1. MgLa2SnO6 (space group R-3): r2SCAN+D3(BJ)-ATM static dielectric constant ε0 38.5; vs experiment: MgLa2SnO6 (P21/c): static permittivity 19.7 (powder, Hakki-Coleman microwave resonator)
2. Cu2ZnCdV2O8 (space group C2/m): r²SCAN (remark: doubtful: two programs disagree under PBEsol) static dielectric constant ε0 16.7
3. SrAg2Te2 (space group P-3m1): PBEsol (remark: doubtful) static dielectric constant ε0 14.6
4. InPS3Se (space group P1), -1.5% uniaxial strain along [001]: r²SCAN static dielectric constant ε0 8.8